DFT results

HSE06 gives the RuSrO$_{3}$(1 0 0) surface (P2$_{1}$/m, No. 11) (O-terminated, with Sr beneath, from the bulk band edges) an ionisation energy of 5.49 eV.

HSE06 predicts that the Sn$_{2}$ZnCdAs$_{4}$(1 1 0) surface (I$\bar{4}$, No. 82) (As-terminated, with CdSn beneath, from the bulk band edges) has an ionisation energy of 5.17 eV.

r²SCAN+U predicts that the Mn$_{3}$Na$_{2}$Cl$_{8}$(11$\bar{2}$3) surface (R$\bar{3}$m, No. 166) (terminated by 0.5 Cl (out of 2 Cl), with half a plane of Mn, 1.5 Cl (out of 2 Cl) and Cl beneath, from the bulk band edges) has an ionisation energy of 7.09 eV.

r2SCAN predicts that the (011) surface of Y3TaO7 (C2221) (ending in 2 O over O, from the bulk band edges) has an ionisation energy of 6.53 eV.

HSE06 predicts that the alpha-UNa$_{2}$O$_{4}$(0 1 0) surface (NaO-terminated, with O beneath, from the bulk band edges) has an ionisation energy of 6.08 eV.

HSE06 predicts that the (0001) surface of CaTiTeO6 (P312) (ending in half a plane of Ca over 3 O, from the bulk band edges) has an ionisation energy of 6.52 eV.

HSE06 predicts that the Ba$_{5}$As$_{4}$(1 0 0) surface (Cmce, No. 64) (As-terminated, with 2 Ba beneath, from the bulk band edges) has an ionisation energy of 4.33 eV.

HSE06 predicts that the monoclinic ZnP$_{2}$(0 0 1) surface (P-terminated, with P and ZnP beneath, from the bulk band edges) has an ionisation energy of 5.43 eV.

HSE06 gives the chalcopyrite MgGeAs$_{2}$(0 0 1) surface (terminated by half a plane of As, with MgGe beneath, from the bulk band edges) an ionisation energy of 5.48 eV.

r²SCAN+rVV10 gives the Bi$_{2}$AsS$_{2}$(1 0 0) surface (C2/m, No. 12) (Bi-terminated, with S and As beneath, from the bulk band edges) an ionisation energy of 4.92 eV.

HSE06 gives the Eu$_{3}$As$_{2}$S$_{8}$(10$\bar{1}$1) surface (R$\bar{3}$c, No. 167) (Eu-terminated, with S beneath, from the bulk band edges) an ionisation energy of 5.03 eV.

r²SCAN+rVV10 predicts that the KP(0 1 0) surface (P2$_{1}$2$_{1}$2$_{1}$, No. 19) (K-terminated, with P and K beneath, from the bulk band edges) has an ionisation energy of 1.91 eV.

r²SCAN+rVV10 predicts that the Zn$_{2}$Cd$_{2}$TeSe$_{3}$(3 0 $\bar{1}$) surface (C2, No. 5) (Zn2Cd2TeSe3-terminated, with Zn2Cd2TeSe3 beneath, from the bulk band edges) has an ionisation energy of 5.76 eV.

r²SCAN+U gives the CrSO$_{4}$F(1 1 $\bar{1}$) surface (C2/c, No. 15) (O-terminated, with S, O and 2 O beneath, from the bulk band edges) an ionisation energy of 9.82 eV.

HSE06 gives the (0001) surface of WS2 (P-6m2) (ending in S over W, from the bulk band edges) an ionisation energy of 5.73 eV. In the lab, WS2 (R3m) shows an ionisation energy of 5.74 eV (film, 1 layer).

r2SCAN predicts that the (11-20) surface of Ca3IrO6 (R-3) (ending in half a plane of O over 2 Ca, 2 O and Ca, from the bulk band edges) has an ionisation energy of 4.46 eV.